crystal & space group & case & experiment & functional & remark & theoretical band gap [eV] \\
\hline
YSc2Ir3 & P4/mmm & (110) face, 9.1 Å thin film & - & MGGAC & - & 0.00 \\
CaIn2Ir4Sn4 & I-42m & (001) face, 9.6 Å thin film & - & optB88-vdW & - & 0.00 \\
LaCu2GaSn & P4/nmm & (100) face, 4.4 Å thin film & - & HSE06 hybrid DFT & - & 0.00 \\
Al4GaP2As3 & Cm & - & - & DFT (PBEsol) & - & 1.18 \\
BaPd2Zn2 & Fmmm & - & - & HISS & - & 0.00 \\
CsY2TlSe4 & P-6m2 & (11-20) surface, 4.1 Å film & - & HSEsol & - & 3.25 \\
Sc2ZrCoCu2Al3 & Amm2 & - & - & HISS+SOC & - & 0.00 \\
ordered Hf1.5Zr0.5Rh & P4/mmm & (110) face, 4.6 Å thin film & - & HSE06 hybrid DFT & - & 0.00 \\
La4Sn2O & I4/mmm & (100) surface, 12.1 Å film & - & DFT (PBEsol) & - & 0.00 \\
scheelite-type ScVO4 & I41/a & (001) surface, 10.5 Å film & bulk ScVO4 (I41/amd): optical gap = 3.49 eV (77 K, lowest band of the luminescence excitation spectrum) & HSE06 hybrid DFT & - & 4.13 \\
β-thorium disilicide & - & - & band gap = 0 eV (β, a metal, no gap) & HSE06 hybrid DFT & - & 0.00 \\
LaRhSn2 & Cmcm & (100) surface, 11.3 Å film & - & BEEF-vdW & - & 0.00 \\
Sr2LiAg3Al2Se8 & P2 & - & - & HSE06 hybrid DFT & - & 0.00 \\
Y2Ni2Cu3 & C2/m & - & - & HSE06 hybrid DFT & - & 0.00 \\
V2PtSi2 & P4/mbm & (100) face, 12.4 Å thin film & - & r2SCAN meta-GGA & doubtful & 0.00 \\
YZrZn2 & P4/mmm & (110) face, 4.8 Å thin film & - & HISS & - & 0.00 \\
CaBiO3 & P21/c & - & - & r2SCAN+D3(BJ) & - & 1.03 \\
K2MgZrS4 & P2/m & - & - & QSGW & - & 2.93 \\
MoCrAsP3 & Cm & - & - & DFT-LDA & - & 0.00 \\
ScAgGa & P6_3/mmc & - & - & DFT (PBEsol) & - & 0.00 \\
KAsH & P1 & - & - & HSE06 hybrid DFT & - & 2.18 \\
VNi2Zn & P4/mmm & (110) face, 3.6 Å thin film & - & HISS & - & 0.00 \\
ordered Ta1.5Nb0.5Mn & - & slab cut parallel to the (110) plane, thickness ≈ 9 Å, indexed as {110} in the underlying cubic cell, Re substituted for the outermost Mn & - & HSE06 hybrid DFT & - & 0.00 \\
ZnO (zinc oxide) & Pbca & (010) face, 9.6 Å thin film & bulk ZnO (phase not stated): band gap = 3.2 eV (near room temperature) & HSEsol & - & 2.84 \\
CoB (cobalt monoboride) & I4_1/amd & (110) face, 5.2 Å thin film & bulk CoB (Pnma): band gap = 0 eV (a metal, no gap) & r2SCAN+rVV10 & - & 0.00 \\
La4YSe5 & I4/m & (001) face, 11.9 Å thin film & - & r2SCAN meta-GGA & - & 0.00 \\
TaMo2 & P4/mmm & - & - & vdW-DF3-opt1 & - & 0.00 \\
CrCuAl & P4/nmm & (110) face, 8.3 Å thin film & - & HSE12s & - & 0.00 \\
Y2S2Te & Immm & - & - & LAK & - & 2.32 \\
Ba2Sr3Pd & Immm & (100) face, 8.8 Å thin film & - & HSE12 & - & 0.00 \\
GeSi5 & R32 & (0001) face, d_slab = 12.7 Å, hydrogen termination & - & HSE06 hybrid DFT & - & 1.27 \\
InAl4P2Sb3 & Cm & - & - & CAM-B3LYP & - & 4.44 \\